Calculated properties

Q: What does DFT (r2SCAN) give for an ultrathin sheet of ordered HfS0.5Se1.5?
A: The lattice constant a is 3.745 Å, the b-axis lattice constant is 12.95 Å and the vertical height h between the lowest and highest atoms is 3.263 Å.

Task: estimate the DFT (r2SCAN) result for a Cd(Sn) center in Ge2Mn3Sn [#191] (1-in-6 replacement).
Answer: lattice constant a 5.309 Å, lattice parameter c 3.996 Å, average distance from the impurity site to the 6 nearest atoms 2.678 Å and relative change in mean atomic volume 0.646 %

Q: What does r²SCAN+D3(BJ) give for a P(Se) center (site 2 of 4) in HfSeTe [#6] (1-in-8 replacement)?
A: The lattice constant a is 6.668 Å, the b-axis lattice constant is 3.832 Å, the lattice parameter c is 13.08 Å, the average distance from the impurity site to the 3 nearest atoms is 2.521 Å and the relative change in mean atomic volume is -1.936 %.

Q: What does DFT (r2SCAN) give for a P(O) center in AcHO [#166] (1-in-8 replacement)?
A: The lattice constant a is 4.286 Å, the lattice parameter c is 20.57 Å, the average distance from the impurity site to the 4 nearest atoms is 2.726 Å and the relative change in mean atomic volume is 2.549 %.

Q: What does r²SCAN+D3(BJ) give for a P(Se) center (6-fold site) in Bi3Se4 [#166] (1-in-16 replacement)?
A: The lattice constant a is 4.265 Å, the lattice parameter c is 38.43 Å, the average distance from the impurity site to the 6 nearest atoms is 2.963 Å and the relative change in mean atomic volume is -1.127 %.

Task: estimate the DFT (r2SCAN) result for a C(N) center in NScZr [#156] (1-in-9 replacement).
Answer: lattice constant a 3.256 Å, lattice parameter c 5.368 Å, average distance from the impurity site to the 6 nearest atoms 2.271 Å and relative change in mean atomic volume 0.844 %

Q: What does DFT (r2SCAN) give for a B(C) center in CNTi3Zn [#164] (1-in-8 replacement)?
A: The lattice constant a is 3.055 Å, the lattice parameter c is 18.23 Å, the average distance from the impurity site to the 6 nearest atoms is 2.168 Å and the relative change in mean atomic volume is 0.576 %.

Task: estimate the DFT (r2SCAN) result for Mo substituting for Nb in A15 Nb3Al [Pm-3n] (1 in 24).
Answer: lattice constant a 5.170 Å, average distance from the impurity site to the 14 nearest atoms 2.980 Å and relative change in mean atomic volume -0.541 %

Q: What does DFT (r2SCAN) give for a Pb(Sb) center in In3S6Sb [#11] (1-in-4 replacement)?
A: The lattice constant a is 10.89 Å, the b-axis lattice constant is 3.863 Å, the lattice parameter c is 12.60 Å, the average distance from the impurity site to the 7 nearest atoms is 2.978 Å and the relative change in mean atomic volume is -0.011 %.

Q: What does DFT (r2SCAN) give for Bi substituting for Te (site 3 of 7) in CdHg4Zn2Te7 [Imm2] (1 in 14)?
A: The lattice constant a is 4.501 Å, the b-axis lattice constant is 4.510 Å, the lattice parameter c is 46.14 Å, the average distance from the impurity site to the 4 nearest atoms is 2.848 Å and the relative change in mean atomic volume is 0.270 %.

Q: What does DFT (r2SCAN) give for a Nb(Sc) center in NiRhScY [#216] (1-in-8 replacement)?
A: The lattice constant a is 6.591 Å, the average distance from the impurity site to the 8 nearest atoms is 2.703 Å and the relative change in mean atomic volume is -0.097 %.

Q: What does DFT-PBEsol give for Al5As6Ga [#25]?
A: The lattice constant a is 4.019 Å, the b-axis lattice constant is 12.06 Å and the lattice parameter c is 5.669 Å.

Experiment gives In2Ir2O7 (Fd-3m) a = 9.988 Å (295 K, powder X-ray diffraction).
Q: What does DFT-PBEsol give for In2Ir2O7 [Fd-3m]?
A: The lattice constant a is 10.01 Å, the ρ_calc is 9.619 g/cm^3, the mean nearest-neighbour (NN) spacing is 2.020 Å and the mean separation ⟨d⟩ between indium and its 8 closest neighbors is 2.355 Å.

Q: What does DFT (r2SCAN) give for CuIn2PSe2 [#119]?
A: The lattice constant a is 4.150 Å, the lattice parameter c is 17.41 Å, the ρ_calc is 5.341 g/cm^3, the mean nearest-neighbour (NN) spacing is 2.489 Å and the min. internuclear distance is 2.429 Å.

Q: What does DFT (r2SCAN) give for NaTi15Al8N8 [P3m1]?
A: The lattice constant a is 5.989 Å and the lattice parameter c is 13.67 Å.

Task: estimate the DFT-PBEsol result for CdMg2Te5Zn2 [#1].
Answer: lattice constant a 4.441 Å, b-axis lattice constant 4.441 Å and lattice parameter c 18.49 Å